| crystal | symmetry | case | method | remark | result | measured |
|---|---|---|---|---|---|---|
| C26H26O2N10S14(001) | P-1, #2 | - | r²SCAN+D4 | - | surface energy 0.17 J/m2 | - |
| titanium ruthenium germanide (Ti4RuGe) | P-3m1, #164 | - | PET-OMat, harmonic, on a structure that the potential relaxed and DFT didn't | - | lowest optical phonon at Γ (negative if imaginary) by a learned potential 46 cm⁻¹; highest phonon at Γ without the LO shift by a learned potential 291 cm⁻¹; lowest phonon among the waves that double the cell (negative if imaginary) by a learned potential 23 cm⁻¹; most imaginary phonon (negative, or 0 if there is none) by a learned potential 0 cm⁻¹; top of the phonon spectrum by a learned potential 308 cm⁻¹; mean phonon frequency by a learned potential 189 cm⁻¹ | - |
| TiTe | P4/nmm | - | r²SCAN | - | bulk modulus 39 GPa | - |
| Sr2Bi2NiMnGe2O12 | Cc | - | HSE06 | - | calculated band gap 1.35 eV | - |
| Lu2TiTa2Ru10Sn5(001) | I4/mmm, #139 | - | r²SCAN | - | surface energy 2.06 J/m2 | - |
| fluorite-type SrBr2 | - | - | SCAN | - | volume 33.1 Å³/atom | SrBr2 (P4/n): volume = 32.22 Å³/atom (diffraction) |
| lanthanum iron phosphide (LaFe5P3) | Pnma, #62 | (100) face | r²SCAN | - | work function 2.73 eV | - |
| NaCrTe2 | P63/mmc | - | HSE06 | - | calculated band gap 0.70 eV | - |
| K3MgHf2Ti2Te10(110) | P-1, #2 | - | r²SCAN | - | surface energy 0.27 J/m2 | - |
| W3Mo3Co4Be2C2 | F-43m, #216 | - | r²SCAN | - | density 11.37 g/cm³; cohesive energy 5.98 eV/atom; states at Fermi level 0.67 per eV per atom | - |
| strontium iron gold sulfide (Sr2FeAuS4) | Pm, #6 | - | r²SCAN | - | net magnetic moment 0.00 μB/atom | - |
| yttrium thorium cobalt carbide (YThCoC2) | I4mm, #107 | - | r²SCAN | - | volume 16.8 Å³/atom | - |
| CaBi(AsO4)Cl2 | P-1, #2 | - | r²SCAN+rVV10 | - | density 4.51 g/cm³; energy above competing phases 67 meV/atom; cohesive energy 4.33 eV/atom | - |
| hafnium molybdenum arsenide (Hf3MoAs6) | Pmc2_1, #26 | - | r²SCAN+rVV10 | - | formation energy -0.77 eV/atom | - |
| samarium molybdenum manganese silicide (Sm2MoMn3Si4) | P-4m2, #115 | - | r²SCAN | 4f moments left out | net magnetic moment 0.19 μB/atom | - |
| lanthanum silver magnesium selenide (LaAgMgSe3) | P6_3/mmc, #194 | - | r²SCAN+rVV10 | - | volume 25.3 Å³/atom | - |